Computed values

crystal, space group, functional, remark, maximum zone-center phonon frequency (no LO-TO splitting) [cm^-1], lab value
lead telluride, P6_3/mmc, rev-vdW-DF2, without LO-TO splitting, 103, "PbTe (rocksalt, Fm-3m): highest zone-centre phonon 31.46 cm⁻¹ (296 K, inelastic neutron scattering)"